{"formula": "Ba2CuO2Cl", "sg": "R-3m", "case": "+0.5% uniaxial strain along [0001]", "measured": "unstrained Ba2CuO2Cl (R-3m): volume 24.99 Å³/atom (diffraction)", "xc": "PET-MAD-S 1.6 (machine-learned potential)", "volume [Å3/atom]": 25.2}
{"formula": "RuAgPt2", "sg": "P3m1", "xc": "PBE", "volume [Å3/atom]": 15.7}
{"formula": "rhombohedral AlBAs2", "sg": "R3m", "case": "under biaxial strain of +1.6% in the (0001) plane", "xc": "PBEsol+D3(BJ)", "volume [Å3/atom]": 18.2}
{"formula": "hexagonal LiO", "case": "under 3 GPa", "measured": "LiO (P63/mmc) at ambient pressure: volume 8.37 Å³/atom (diffraction)", "xc": "BLYP+D3(BJ)", "volume [Å3/atom]": 7.6}